Within PBEsol, Ag2InBr5 (Cmcm) is found to have an average volume per atom of 30.3 A^3/atom.
Within r2SCAN, Zr$_{5}$VC$_{6}$ (C2/m) is found to have a lattice parameter a of 5.669 Å, a b of 9.818 Å, a lattice parameter c of 5.667 Å, a density ρ of 6.468 g/cc, an average nearest-neighbor distance of 2.269 Å and a β (conventional cell) of 109.5 °.
Within PET-OMat-S (machine-learned potential), MoTa$_{7}$ (I4/mmm) (+0.5% (001) biaxial strain) is found to have a strain energy of 0.486 meV/atom and an average in-plane normal stress (+ tensile, − compressive) of 0.849 GPa.
YAu (Cmcm) was studied in SCAN+rVV10, where its DOS within ~0.2 eV of E$_{F}$ equals 0.680 states/eV per atom and its mean magnitude of the group velocity on the Fermi surface equals 4.014 10⁵ m/s.
Within r2SCAN-L, ScMo2AlIn3 (Fmm2) is found to have a DOS within ~0.4 eV of E$_{F}$ of 0.566 states/eV per atom.
AuY$_{4}$AsSe$_{2}$ (Cmmm) was studied in r2SCAN, where its average volume per atom equals 24.6 A^3/atom.
Within PET-OMat-S (machine-learned potential), NdCuIn₃ (I4mm, #107) is found to have a formation energy of -0.33 eV/atom.
Within CAM-B3LYP, CuCs$_{2}$BrCl$_{6}$ (I4/mmm) is found to have a calculated smallest valence-to-conduction band gap at the same k-point of 4.180 eV.
Within PBEsol+SOC, UFeS₃ (Cmcm) (+0.8% uniaxial strain along [001]) is found to have a DOS within ~0.2 eV of E$_{F}$ of 1.368 states/eV per atom, a highest spin magnetic moment among all atomic sites of 1.506 μ_B and a max. abs. orbital moment on a single atom of 1.791 μ_B.
Within rev-vdW-DF2, Al$_{2}$PtHf$_{6}$ (P$\bar{6}$2m) (ε_[1$\bar{1}$00] = -0.8%, uniaxial) is found to have a DOS within ~0.2 eV of E$_{F}$ of 0.886 states/eV per atom.
Within optB88-vdW, Ge$_{3}$In$_{2}$Te$_{6}$ (R$\bar{3}$m) is found to have a calculated E$_{gap}$ of 0.00 eV.
CdO (Fm$\bar{3}$m) (-2% (001) biaxial strain) was studied in PET-OMat-S (machine-learned potential), where its average volume per atom equals 13.5 A^3/atom. As measured, unstrained CdO (Fm-3m) has a volume of 12.95 Å³/atom (diffraction).
GaSe (Fm-3m) was studied in WC, where its DOS within ~0.2 eV of E$_{F}$ equals 0.413 states/eV per atom and its mean magnitude of the group velocity on the Fermi surface equals 9.953 10⁵ m/s.
Cu$_{3}$Pt$_{4}$Mn$_{2}$Fe$_{3}$ (P2/m) was studied in PBEsol, where its calculated E$_{gap}$ equals 0.00 eV.
Pb$_{3}$Au$_{4}$La (P4/mmm) was studied in r2SCAN, where its average volume per atom equals 25.7 A^3/atom.
Ag6CdGe (P4/mmm) was studied in r2SCAN, where its density ρ equals 9.809 g/cc, its average nearest-neighbor distance equals 2.903 Å, its lattice parameter a equals 4.125 Å, its lattice parameter c equals 8.280 Å and its ⟨d$_{NN}$⟩ (Ge site, 12-fold coordination) equals 2.905 Å.
CuAlF4 (P-43m) was studied in B3LYP, where its calculated E$_{gap}$ equals 2.56 eV.
ordered Al$_{0.5}$Ga$_{0.5}$Sb$_{0.75}$As$_{0.25}$ (P3m1) was studied in CAM-B3LYP, where its calculated E$_{gap}$ equals 3.09 eV.
Sc5Ir4Ga (P4/mmm) was studied in PBEsol (remark: doubtful), where its DOS within ~0.2 eV of E$_{F}$ equals 0.292 states/eV per atom.
Within DD-PBE0, Al$_{6}$Se$_{5}$S (P3m1) (-1.5% (0001) biaxial strain) is found to have a calculated smallest valence-to-conduction band gap at the same k-point of 3.354 eV.
ZnMn (P4/mmm) was studied in r2SCAN (remark: doubtful), where its average volume per atom equals 14.4 A^3/atom. In the lab, ZnMn (Pm-3m) shows a volume of 14.47 Å³/atom (diffraction).
Within PBEsol, HfFe5 (F-43m) (-2% biaxial strain in the (001) plane) is found to have a density ρ of 10.39 g/cc, an average nearest-neighbor distance of 2.438 Å, a minimum first-shell coordination distance d$_{min}$ of Hf of 2.733 Å, a maximum first-shell Hf–neighbour separation r$_{max}$ of 2.876 Å and a lattice strain perpendicular to the (001) planes of 1.874 %.
GaNiFeTi (F$\bar{4}$3m) was studied in r2SCAN (remark: not the ground state), where its incompressibility equals 166 GPa.
Within r2SCANh, Zn$_{5}$MgS$_{6}$ (C222) is found to have a calculated smallest valence-to-conduction band gap at the same k-point of 3.587 eV.